When Cs2CdGe3Se8 (P212121) is measured, the band gap is 2.49 eV (orthorhombic). Cs2CdGe3Se8 [P2_12_12_1, #19] was studied in DFT-r2SCAN, where its theoretical VBM–CBM gap equals 1.9 eV.
As measured, BaGe2 (orthorhombic, Pnma) has a band gap of 1.0 eV. ThSi2-type BaGe2 (at the r2SCAN geometry) was studied in mTASK, where its theoretical VBM–CBM gap equals 0.0 eV.
Measurements on TlCl (Pm-3m) find a band gap of 3.2 eV (cubic). B2 TlCl (cell and ions relaxed in r2SCAN+rVV10) was studied in DD-r2SCANH with spin-orbit coupling, where its theoretical VBM–CBM gap equals 2.8 eV.
In the lab, CuInTe2 (I-42d) shows a band gap of 0.96 eV (chalcopyrite, 300 K). Within DFT (LDA), chalcopyrite CuInTe2 is found to have a theoretical VBM–CBM gap of 0.1 eV.
Measurements on PbCu2O2 (C2/c) find a band gap of 1.7 eV (powder, optical measurement). Within CAM-B3LYP, PbCu2O2 [C2/c, #15] (at the r2SCAN geometry) is found to have a theoretical VBM–CBM gap of 4.5 eV.
BaNd2Ti3O10 [P2_1/m, #11] was studied in r2SCANh (remark: it relaxed far from the starting structure; 4f levels left out), where its theoretical VBM–CBM gap equals 3.7 eV.
Measurements on Li2O (Fm-3m) find a band gap of 8.0 eV. antifluorite Li2O was studied in r2SCAN0, where its theoretical VBM–CBM gap equals 7.9 eV.
In the lab, Ba2BiFeS5 (Pnma) shows a band gap of 1.28 eV (orthorhombic Pnma, powder, UV-vis-NIR absorption). Within r2SCANh, Ba2BiFeS5 [Pnma, #62] is found to have a theoretical VBM–CBM gap of 2.2 eV.
BaGd2ZnO5 [Pnma, #62] was studied in r2SCAN0, where its theoretical VBM–CBM gap equals 5.7 eV.
In the lab, HgGa2S4 (I-4) shows a band gap of 2.84 eV (defect chalcopyrite, 298 K). defect chalcopyrite HgGa2S4 [I-4] was studied in HSE06, corrected for spin-orbit coupling, where its theoretical VBM–CBM gap equals 2.6 eV.
Eu3Sb4S9 [Pnma, #62] was studied in r2SCAN0, where its theoretical VBM–CBM gap equals 1.7 eV.
trirutile NiTa2O6 (geometry optimized at the r²SCAN+U level) was studied in B3LYP, where its theoretical VBM–CBM gap equals 4.7 eV.